r2SCAN run on Ca-Pd-Ga-Al compound CaPd4Ga2Al in R-3m finished: formation energy = -0.75 eV per atom
PBEsol run on Cu2HgSiS2Se2 in C2, neutral S vacancy, 32-atom cell, from the pure elements finished: formation energy = 1.98 eV
r2SCAN run on Co-Cu compound Co7Cu in Imm2, (100) slab, 4.9 Å film finished: density of states within about 0.2 eV of the Fermi level = 0.851 states/eV per atom, spin polarisation near the Fermi level = -60.89 %, largest spin moment on one atom = 2.098 μB
PBEsol run on Ta-Ru-Fe compound TaRu2Fe in Fm-3m (remark: doubtful: two programs disagree under PBEsol) finished: density of states within about 0.4 eV of the Fermi level = 0.716 states/eV per atom
PBEsol run on cadmium sulfide in P6_3mc, V_S⁰ (site 1 of 2), 32-atom cell finished: theoretical widest gap near the Fermi level = 1.244 eV, theoretical gap between filled and empty levels = 1.244 eV; vs experiment: undoped CdS (hexagonal): band gap 2.5 eV (direct, bulk)
vdW-DF3-opt2 run on Au-Ag-In-Sn compound Au2Ag4InSn3 in Amm2 (remark: doubtful: it includes the strain energy of another functional's geometry) finished: energy of mixing from AuAg2In2 and AuAg2Sn2 in the I4mm structure = 3.800 meV/atom
MGGAC run on Ba2MgB2S6(100) surface in C2/m, 5.0 Å film finished: electron affinity = 1.59 eV
optPBE-vdW run on CdZn4S2Te3 in Cm, (010) surface, 4.2 Å film finished: electron affinity = 3.48 eV
r²SCAN+D3(BJ) run on barium copper oxide (BaCu2O2) in I4_1/amd, Rh_Cu, 1 in 12 finished: substitution energy = 1.53 eV
r2SCAN run on delafossite cuprous ferrite finished: density of states within about 0.4 eV of the Fermi level = 0.246 states/eV per atom, spin polarisation near the Fermi level = 3.04 %, largest spin moment on one atom = 4.102 μB; vs experiment: ordered moment 4.4 μB (for Fe, by neutron diffraction)
HSE06 run on Mg-La-Y compound Mg5La2Y in I4/mmm, (110) slab, 7.7 Å film finished: work function = 3.31 eV
rev-vdW-DF2 run on Y-Pt-In-Sn compound Y3PtIn3Sn2 in P-62m, (10-10) slab, 19.5 Å film finished: density of states within about 0.2 eV of the Fermi level = 0.433 states/eV per atom
PBEsol run on Ga-III in I4/mmm, (101) surface, 9.5 Å film finished: surface energy = 0.55 J/m²; vs experiment: Ga (Cmce): mean surface energy 0.77 J/m² (293 K)
LDA run on Mg-Ga compound Mg2Ga in P-62m, Ca_Mg (13-fold site), 1 in 18 (remark: doubtful: it includes the strain energy of another functional's geometry) finished: substitution energy = -0.87 eV
PBEsol run on yttrium platinum gallium silicide (YPt2GaSi) in P4/nmm, (100) slab, 8.3 Å film finished: density of states within about 0.2 eV of the Fermi level = 0.479 states/eV per atom
r2SCAN run on La4AuAg2Ga in R-3m, (10-10) surface, 7.6 Å film finished: density of states within about 0.2 eV of the Fermi level = 0.941 states/eV per atom
LDA run on orthorhombic lead chloride(001) surface, 5.0 Å film (remark: doubtful: it includes the strain energy of another functional's geometry) finished: surface energy = 0.43 J/m²
r²SCAN+rVV10 run on tantalum iron telluride (TaFeTe2) in P3m1, freestanding sheet, 2 layers finished: magnetic moment = 0.25 μB per atom
PBEsol run on Ta-V-W compound Ta2VW3 in P4/mmm, neutral antisite vanadium on the tantalum sublattice, 24-atom cell finished: density of states within about 0.4 eV of the Fermi level = 0.794 states/eV per atom
HSE06 run on InAl3P3As in R3m, V_P⁰ (next to 1 Al and 3 In), 32-atom cell finished: theoretical widest gap near the Fermi level = 0.989 eV, theoretical gap between filled and empty levels = 0.000 eV
HISS run on Nb2CN(11-20) surface in P3m1, 6.2 Å film finished: theoretical band gap = 0.00 eV
PBEsol run on hafnium iron phosphide (HfFeP) in Pnma, As_P, 1 in 8 finished: density of states within about 0.4 eV of the Fermi level = 0.675 states/eV per atom
HSE06 run on Ta-Sn compound TaSn2 in I4/mcm, Ta_Sn⁰, 24-atom cell, Sn-rich (remark: doubtful: it includes the strain energy of another functional's geometry) finished: formation energy = 1.05 eV
rMS-RPBEl run on Mg-Rh-Cu compound Mg4RhCu in I422, (100) slab, 6.3 Å film (remark: doubtful: it includes the strain energy of another functional's geometry) finished: surface energy = 1.29 J/m²